Calculated properties

crystal  symmetry  system  functional  remark  result  experimental value
B8 MgTe  -  -  HSE  -  theoretical minimum direct band gap 2.704 eV  MgTe (F-43m): band gap 3.5 eV (quoted in the Experimental column of Table 1)
Ge1 O4 Ti1  I-4m2, #119  on the lattice of TiSnO4  r2SCAN+D3(BJ)-ATM  -  theoretical minimum direct band gap 2.657 eV  -
Pb3 S2 Se3 Sn2  R3m, #160  -  HSE  -  theoretical minimum direct band gap 0.350 eV  -
Ge1 Si2 Sn1  Cm, #8  -1.5% uniaxial strain along [010], other dimensions held  HSE  -  theoretical minimum direct band gap 0.734 eV; E(ε) − E(0) 2.438 meV/atom; uniaxial stress σ (positive in tension) -2.114 GPa  -
Ag2 Ga1 In1 Se1 Te3  P1, #1  at 6 GPa  DFT-LDA  doubtful: this method may have relaxed the cell to another structure than the given one  theoretical minimum direct band gap 0.346 eV  -
GaSbO4  P2/c  -  HSE  -  theoretical minimum direct band gap 3.450 eV  -
wurtzite ZnTe  P63mc  at 0.5 GPa  HSEsol  -  theoretical minimum direct band gap 2.176 eV  ZnTe (P63mc): band gap 2.3 eV (nanostructure, micro-photoluminescence of single nanowires at room temperature)
Ba4 S7 Se1 Si2  P1, #1  -  HSE  -  theoretical minimum direct band gap 3.873 eV  -
BeMg2Zn2Te5  R3m  -  GGA-PBEsol  -  theoretical minimum direct band gap 1.609 eV  -
Ga2 Ge1 S1  I-42d, #122  -  HSE  -  theoretical minimum direct band gap 1.460 eV; harmonic mean of the directional hole effective masses 0.297 mₑ  -
MgMoN2  P63/mmc  +2.4% biaxial strain in the (11-20) plane  r²SCAN  -  theoretical minimum direct band gap 1.677 eV  -
CsLaTe2  R3m  -1.2% uniaxial strain along [11-20]  GGA-PBEsol  -  theoretical minimum direct band gap 1.920 eV  -
KH2PO3S  Cm  -  r²SCAN  -  theoretical minimum direct band gap 5.421 eV  -
Au1 Ba2 P1  R3m, #160  -  HSE  -  theoretical minimum direct band gap 1.357 eV  -
Br6 Rb3 Sc1  R-3, #148  -  DSH  -  theoretical minimum direct band gap 7.272 eV  -
ramsdellite-type TiO2  -  +2.4% biaxial strain in the (100) plane, other dimensions held  HSE  -  theoretical minimum direct band gap 4.164 eV; E(ε) − E(0) 11.61 meV/atom; direction-averaged in-plane stress σip (positive for tension) 6.496 GPa  unstrained TiO2 (anatase, I41/amd): smallest direct gap 3.5 eV
F6 Fr3 Sc1  I4/m, #87  on the lattice of Fr3LuF6  HSE12s  -  theoretical minimum direct band gap 8.121 eV  -
InCl2I  C2/m  -  HSE06+D3  -  theoretical minimum direct band gap 3.699 eV  -
Al1 B2 N3  Cm, #8  at 2.5 GPa  HSE  -  theoretical minimum direct band gap 4.623 eV  -
F6 Sr1 Zn2  P-31m, #162  +2% uniaxial strain along [1-100]  GGA-PBEsol  -  theoretical minimum direct band gap 4.773 eV  -
rhombohedral KNbO3  R3m, #160  -0.5% biaxial strain in the (10-10) plane  GGA-PBEsol  -  theoretical minimum direct band gap 2.902 eV  -
Ba1 Cu2 Hf1 S4  I222, #23  +2.4% uniaxial strain along [100]  HSE  -  theoretical minimum direct band gap 2.468 eV  -
AgZn2GaO4  I-42m  -  r²SCAN  -  theoretical minimum direct band gap 0.678 eV  -
Al6 As3 P2 Sb1  P3m1, #156  -  r2SCAN+D3(BJ)  -  theoretical minimum direct band gap 0.948 eV  -
gamma-Si3N4  Fd-3m  +3% biaxial strain in the (111) plane, other dimensions held  MGGAC  -  theoretical minimum direct band gap 3.795 eV  unstrained Si3N4 (Fd-3m): band gap 5.05 eV
half-Heusler NbRhSn  -  -  r²SCAN  -  theoretical minimum direct band gap 1.165 eV  -
Ba1 Cd1 O1 Se1  P6_3mc, #186  +0.75% biaxial strain in the (0001) plane  DD-PBE0  -  theoretical minimum direct band gap 2.895 eV  -
Pb3 Sr1 Te4  Cmmm, #65  -  HSE  -  theoretical minimum direct band gap 1.469 eV  -
ZrSi2C3  Imm2  +1.5% uniaxial strain along [010]  HSE  -  theoretical minimum direct band gap 1.057 eV; E(ε) − E(0) 1.731 meV/atom; uniaxial stress σ (positive in tension) 3.046 GPa  -
Hg2 Sn1 Te4 Zn1  P-4m2, #115  -  HSE  -  theoretical minimum direct band gap 0.926 eV  -
Ge1 Pt1 Zr1  F-43m, #216  -4.5% biaxial strain in the (001) plane  AM05  -  theoretical minimum direct band gap 1.520 eV  -
SnPbGe4S2Te4  Cm  -1.5% biaxial strain in the (001) plane  HSE  -  theoretical minimum direct band gap 0.877 eV; E(ε) − E(0) 2.024 meV/atom; direction-averaged in-plane stress σip (positive for tension) -0.779 GPa  -